Mg2BiSbO6 in R-3
functional: LDA
computed minimum direct band gap: 2.618 eV

RuB2-type OsB2
functional: AM05
average volume per atom: 9.0 Å^3/atom
expt.: volume 9.18 Å³/atom (diffraction)

tetragonal GaSbSe4 in P-42c
functional: HSE06+D3
remark: without LO-TO splitting
top zone-centre optical mode: 300 1/cm

rhombohedral ZnHfO3 in R-3
functional: PET-MAD-S 1.6 (machine-learned potential)
elastic stiffness constant C44: 29.09 GPa
VRH Poisson's ratio: 0.391
isotropic aggregate VP: 5.210 km/s
polycrystalline transverse sound velocity: 2.208 km/s
θD from elastic constants: 329.2 K

Na2SiSO6 in R3
functional: PBEsol
remark: without LO-TO splitting
top zone-centre optical mode: 888 1/cm

orthorhombic KCaBr3 in Cmcm
functional: PBEsol
remark: without LO-TO splitting
top zone-centre optical mode: 219 1/cm

Ni2SiO4 spinel, (111) in-plane biaxial strain of -1.5%
functional: PBEsol
remark: without LO-TO splitting
top zone-centre optical mode: 815 1/cm
expt.: unstrained Ni2SiO4 (Fd-3m): highest zone-centre phonon 848 cm⁻¹ (Raman)

trigonal LuInW2O8 in P-3m1
functional: PET-OMat-S (machine-learned potential)
remark: without LO-TO splitting
top zone-centre optical mode: 951 1/cm

orthorhombic CsCaI3 in Cmcm, at the lattice parameters of CsPbI3
functional: PET-OMat-S (machine-learned potential)
lowest Γ-point phonon frequency excluding acoustic modes (imaginary reported as negative): 25.76 1/cm

orthorhombic CdSiPAs in I212121
functional: HSE06
computed minimum direct band gap: 1.855 eV

tetragonal LuCoIn5 in P4/mmm
functional: HSE06
elastic stiffness constant C33: 127.8 GPa
elastic stiffness constant C44: 32.34 GPa
VRH Poisson's ratio: 0.292
isotropic aggregate VP: 3.776 km/s
polycrystalline transverse sound velocity: 2.048 km/s
θD from elastic constants: 244.5 K

orthorhombic YScB4 in Immm
functional: SevenNet-0 (machine-learned potential)
formation enthalpy: -0.72 eV/atom

cubic MgZnIn in F-43m
functional: PET-OMat-S (machine-learned potential)
bulk modulus B: 45 GPa

Sr2IrBiO6 in P-1
functional: LDA
remark: not the ground state
magnetic moment: 0.08 μ_B/atom

monoclinic InGaPSb in P21/m
functional: r²SCAN
DOS within ~0.2 eV of EF: 0.324 states/eV per atom

trigonal CrGa2O4 in P-3m1
functional: LDA+U
DOS within ~0.2 eV of EF: 0.319 states/eV per atom
spin polarization around the Fermi energy: 74.46 %
maximum site-projected spin moment: 3.391 μB